First-principles data

| Crystal | Space group | System | measured | Functional | Remark | Result |
|---|---|---|---|---|---|---|
| Cu2CoMnO4 | I-4m2 | - | - | PBEsol | - | a 4.058 angstrom; lattice constant c 9.096 angstrom; density 6.761 g/cc; ⟨dNN⟩ 1.978 angstrom; shortest Co–X distance (X in the first shell) 1.934 angstrom; maximum first-shell bond length around cobalt 2.052 angstrom |
| FeIn3Lu2 | P6_3/mmc | - | - | PBE | - | a 9.504 angstrom; lattice constant c 7.117 angstrom |
| TaWS3Se | - | sheet | - | PBEsol | - | a 3.262 angstrom; b-axis length 5.658 angstrom; ⟨dNN⟩ 2.437 angstrom; vertical distance between the top and bottom atoms 3.267 angstrom; shortest W–X distance (X in the first shell) 2.407 angstrom; maximum first-shell bond length around tungsten 2.544 angstrom |
| CoPSe3 | R-3 | - | - | r2SCAN+rVV10 | - | a 6.164 angstrom; lattice constant c 18.32 angstrom; density 5.404 g/cc; ⟨dNN⟩ 2.327 angstrom; shortest P–X distance (X in the first shell) 2.242 angstrom; maximum first-shell bond length around phosphorus 2.332 angstrom |
| Hf2Pd4Si7V2 | I4/mmm | - | - | PBE | - | a 13.09 angstrom; lattice constant c 5.292 angstrom |
| rhombohedral K2O3Sn2 | R-3m | - | a = 6.001, c = 14.327 Å (single crystal, single-crystal X-ray diffraction), density 3.98 g/cm³ (rhombohedral) | PBE | - | a 6.141 angstrom; lattice constant c 14.44 angstrom; density 3.841 g/cc; ⟨dNN⟩ 2.346 angstrom |
| MnRuCo2Pb2 | P-3m1 | -0.75% uniaxial strain along [1-100] | - | PBE | - | a 4.387 angstrom; lattice constant c 5.700 angstrom; density 11.97 g/cc; ⟨dNN⟩ 2.671 angstrom; shortest Pb–X distance (X in the first shell) 2.634 angstrom; maximum first-shell bond length around lead 3.066 angstrom |
| GaInO3 | R-3 | - | - | PBE | - | a 5.298 angstrom; lattice constant c 14.30 angstrom; density 6.666 g/cc; ⟨dNN⟩ 2.010 angstrom; shortest Ga–X distance (X in the first shell) 1.980 angstrom; maximum first-shell bond length around gallium 2.095 angstrom |
| ScPb2NbO6 | Pmm2 | -2% biaxial strain in the (010) plane | - | PBEsol | - | a 3.922 angstrom; b-axis length 8.173 angstrom; lattice constant c 4.147 angstrom; density 8.097 g/cc; ⟨dNN⟩ 2.033 angstrom; shortest O–X distance (X in the first shell) 1.834 angstrom |
| IMgN3Zr2 | P4/mmm | - | - | PBEsol | - | a 3.168 angstrom; lattice constant c 10.58 angstrom; density 5.875 g/cc; ⟨dNN⟩ 2.299 angstrom |
| scheelite-type sodium lanthanum tungstate | I-4 | - | - | PBE | - | a 5.419 angstrom; lattice constant c 11.74 angstrom; density 6.334 g/cc; ⟨dNN⟩ 1.927 angstrom; shortest Na–X distance (X in the first shell) 2.557 angstrom; maximum first-shell bond length around sodium 2.622 angstrom |
| Co6Fe | R-3m | -0.75% biaxial strain in the (0001) plane | - | PBEsol | - | a 2.439 angstrom; lattice constant c 42.41 angstrom; density 9.334 g/cc; ⟨dNN⟩ 2.439 angstrom; shortest Fe–X distance (X in the first shell) 2.439 angstrom; maximum first-shell bond length around iron 2.493 angstrom |
| PbSe2SnTe | - | sheet | - | rVV10 | - | a 4.146 angstrom; ⟨dNN⟩ 2.882 angstrom; vertical distance between the top and bottom atoms 7.665 angstrom |
| orthorhombic perovskite SZO | Pnma | - | a = 4.088 Å (on the paper's own axes), density 5.48 g/cm³ | r2SCAN | - | a 5.844 angstrom; b-axis length 8.218 angstrom; lattice constant c 5.801 angstrom; density 5.408 g/cc; ⟨dNN⟩ 2.187 angstrom; shortest Sr–X distance (X in the first shell) 2.528 angstrom |
| AuIn2Sb2 | P-3m1 | at 0.5 GPa | - | PBE | doubtful: the cell's symmetry or starting geometry may have kept it from a lower structure | a 3.398 angstrom; lattice constant c 25.50 angstrom |
| SnGe4SeTe4 | Cm | +2% biaxial strain in the (010) plane | - | r2SCAN | - | a 7.949 angstrom; b-axis length 4.162 angstrom; lattice constant c 17.63 angstrom; density 5.719 g/cc; ⟨dNN⟩ 2.782 angstrom; shortest Te–X distance (X in the first shell) 2.821 angstrom |
| Cd5HgSe6 | Cm | -2.4% uniaxial strain along [100] | - | PBEsol | - | a 15.56 angstrom; b-axis length 4.350 angstrom; lattice constant c 10.37 angstrom; density 6.070 g/cc; ⟨dNN⟩ 2.634 angstrom; shortest Se–X distance (X in the first shell) 2.628 angstrom |
| AgInSeTe | I2_12_12_1 | - | - | PBE | - | a 6.350 angstrom; b-axis length 6.429 angstrom; lattice constant c 12.51 angstrom; density 5.581 g/cc; ⟨dNN⟩ 2.711 angstrom; shortest Te–X distance (X in the first shell) 2.795 angstrom |
| C2SiTa | P6_3mc | - | - | PBE | - | a 3.212 angstrom; lattice constant c 11.13 angstrom; density 7.782 g/cc; ⟨dNN⟩ 1.969 angstrom |
| Si8Ti3V | Amm2 | -2.4% biaxial strain in the (001) plane | - | r2SCAN | - | a 6.942 angstrom; b-axis length 3.413 angstrom; lattice constant c 13.58 angstrom; density 4.327 g/cc; ⟨dNN⟩ 2.431 angstrom; shortest Ti–X distance (X in the first shell) 2.503 angstrom |
| CdO8W2Zn | P2 | -1.5% biaxial strain in the (100) plane | - | PBEsol | - | a 4.916 angstrom; b-axis length 5.755 angstrom; lattice constant c 4.930 angstrom; density 8.019 g/cc; ⟨dNN⟩ 1.891 angstrom; shortest O–X distance (X in the first shell) 1.798 angstrom |
| Co3Rh3W2 | Amm2 | +1% uniaxial strain along [001] | - | PBEsol | - | a 4.199 angstrom; b-axis length 5.280 angstrom; lattice constant c 9.177 angstrom; density 13.93 g/cc; ⟨dNN⟩ 2.561 angstrom; shortest Co–X distance (X in the first shell) 2.533 angstrom |
| MgZnO2 | C2/m | +3% uniaxial strain along [010] | - | r2SCAN | - | a 15.43 angstrom; b-axis length 3.088 angstrom; lattice constant c 5.138 angstrom; density 5.229 g/cc; ⟨dNN⟩ 2.088 angstrom; shortest Zn–X distance (X in the first shell) 2.092 angstrom |
| HfSe8Si2Zr | Pmm2 | at 7.5 GPa | - | PBEsol | - | a 3.447 angstrom; b-axis length 5.005 angstrom; lattice constant c 13.97 angstrom; density 6.598 g/cc; ⟨dNN⟩ 2.459 angstrom |